Calculated properties

[PBE+D3(BJ)] W₃MoS₈ (P6̄m2, No. 187), under 8 GPa: mean atomic volume = 15.8 Å3/atom
[DFT-PBEsol] Ti2HfCN2 (P3m1): E_form = -1.62 eV atom⁻¹
[DFT-PBEsol] In₄Al₂As₃Sb₃ (C2, No. 5), cell parameters taken from In₄Ga₂As₃Sb₃: calculated minimum vertical band gap = 0.172 eV
[r²SCAN+rVV10] Sc₃PO₇ (R3m, No. 160): harmonic mean of the directional hole effective masses = 2.886 mₑ
[DFT (r2SCAN)] Heusler YCu2In (Fm-3m): electronic density of states near the Fermi level (within about 0.2 eV) = 0.327 states/eV per atom, Fermi-surface average of vF = 7.200 10⁵ m/s
[SevenNet-l3i5 (machine-learned potential)] Hg₃AsSe₄I, 2D sheet, +1% equibiaxial in-plane strain: strain energy per atom = 0.781 meV per atom, mean in-plane 2D stress (positive = tensile) = 0.211 N/m
[DFT-PBE] hexagonal-diamond Ge: mean atomic volume = 23.9 Å3/atom; vs measured: Ge (Fd-3m): volume 22.63 Å³/atom (diffraction)
[DFT (r2SCAN)] SnGe (P6₃/mmc, No. 194) (remark: doubtful: it includes the strain energy of another functional's geometry): E_form = 0.31 eV atom⁻¹
[DFT-PBEsol] MnFeTe2 (P-3m1), -0.5% biaxial strain in the (0001) plane: unit-cell edge length a = 4.050 angstrom, cell parameter along the c axis = 5.234 angstrom, D_calc = 8.176 g/cc, average nearest-neighbour interatomic distance = 2.618 angstrom, shortest Mn nearest-neighbour distance = 2.617 angstrom, longest center-to-vertex distance in the Mn coordination polyhedron = 2.743 angstrom
[DFT-PBE] SnSe (F-43m): ΔE relative to the B1 phase = 234.9 meV per atom
[vdW-DF-cx] TiReTe₄ (P6̄m2, No. 187), under 1.5 GPa: electronic density of states near the Fermi level (within about 0.2 eV) = 0.733 states/eV per atom
[DFT-PBE] MnFe₂Pd₃ (P4/mmm, No. 123), +3% [001]/[100] shear strain: electronic density of states near the Fermi level (within about 0.2 eV) = 0.724 states/eV per atom, DOS spin polarization near EF = -61.55 %, largest local spin magnetic moment μ_spin = 3.798 μB, strain energy per atom = 3.526 meV per atom, shear stress component = 2.651 GPa
[PET-MAD-S 1.6 (machine-learned potential)] In6P5As (Cm), -1% uniaxial strain along [001]: mean atomic volume = 26.0 Å3/atom
[PET-OMat-S (machine-learned potential)] HfSi₄C₅ (P3m1, No. 156): E_form = -0.14 eV atom⁻¹
[DFT (r2SCAN)] Ti₈Al₄CN₃ (P3̄m1, No. 164), +1% equibiaxial strain in (0001): perpendicular strain ε⊥ along the (0001) normal = -0.597 %
[PET-OMat-S (machine-learned potential)] CuAg (Pm-3m): E_form = 0.11 eV atom⁻¹
[PET-MAD-S 1.6 (machine-learned potential)] BiSbSe₃, 2D sheet: wavenumber of the lowest-lying optical phonon at the Brillouin zone centre (negative if imaginary) = 41.25 cm^-1
[DFT-PBEsol] Ni3Au3Sn2 (Amm2): D_calc = 13.42 g/cc, average nearest-neighbour interatomic distance = 2.670 angstrom, unit-cell edge length a = 4.479 angstrom, b-axis lattice constant = 5.754 angstrom, cell parameter along the c axis = 9.646 angstrom, average of the 12 shortest interatomic distances from the Au site = 2.816 angstrom
[SevenNet-l3i5 (machine-learned potential)] TiMo (Cmmm), -2.4% uniaxial strain along [010]: wavenumber of the lowest-lying optical phonon at the Brillouin zone centre (negative if imaginary) = 112.2 cm^-1
[PBE0@PBE] fluorite HfO₂: calculated minimum vertical band gap = 6.235 eV; vs measured: HfO2 (monoclinic, P21/c): smallest direct gap 5.61 eV (powder, 300 K, diffuse reflectance)
[DFT-PBEsol] TiIrCo2 (P4/mmm), -0.5% biaxial strain in the (110) plane: electronic density of states near the Fermi level (within about 0.2 eV) = 1.046 states/eV per atom, Fermi-surface average of vF = 3.148 10⁵ m/s, strain energy per atom = 1.179 meV per atom, mean biaxial stress (tension positive) = -2.712 GPa
[rVV10] SnGe₇SSe₇ (Pm, No. 6): shortest Se nearest-neighbour distance = 2.602 angstrom, longest center-to-vertex distance in the Se coordination polyhedron = 2.835 angstrom
[mBJ] HfGeO4 (P-4m2) (remark: doubtful): harmonic mean of the directional hole effective masses = 1.855 mₑ
[revPBE] Mo3InSe3 (P63/m): calculated VBM–CBM gap = 0.00 eV; vs measured: band gap 0 eV (a metal, no gap)